First-principles data

Within r²SCAN+rVV10, IrLaS₃ (Pnma) is found to have a bulk elastic modulus of 108 GPa.
BaCo4F12 (C2/m) was studied in r²SCAN+U, where its bulk elastic modulus equals 79 GPa.
Sn₃Mg₅Ge₂P₁₀ (Pna2₁) was studied in r2SCAN, where its bulk elastic modulus equals 65 GPa.
In the lab, AlBO3 (R-3c) shows a bulk modulus of 207.2 GPa (synchrotron powder XRD in a diamond anvil cell at room temperature). AlBO₃ (C2/m) was studied in r2SCAN, where its bulk elastic modulus equals 226 GPa.
Ti₃N (Cmmm) was studied in r2SCAN, where its bulk elastic modulus equals 150 GPa.
AlV₂Ti (F4̄3m) was studied in PBEsol, where its bulk elastic modulus equals 158 GPa.
Within r2SCAN, Cr₂ScLiSi₂ (P4mm) is found to have a bulk elastic modulus of 74 GPa.
Pd5TlGe (P4/mmm) was studied in r2SCAN, where its bulk elastic modulus equals 152 GPa.
Pt₅Fe₃ (Ibam) was studied in r2SCAN, where its bulk elastic modulus equals 224 GPa.
Within r²SCAN+U, MoCu₃La₄O₁₂ (P6₃/mmc) is found to have a bulk elastic modulus of 117 GPa.
Within r2SCAN, NiCo₈Ge (Cmmm) is found to have a bulk elastic modulus of 190 GPa.
Within r2SCAN, Y₂La₂Ca₇O₉ (I4/mmm) is found to have a bulk elastic modulus of 85 GPa.
Ti₆C₂N (P4₂/mnm) was studied in r2SCAN, where its bulk elastic modulus equals 202 GPa.
Cu₃Ni (R3̄m) was studied in r2SCAN, where its bulk elastic modulus equals 175 GPa.
Within r2SCAN, SrCaS2 (I41/amd) is found to have a bulk elastic modulus of 56 GPa.
Within r²SCAN+U, W₂Fe₃CsO₁₁ (P321) is found to have a bulk elastic modulus of 29 GPa.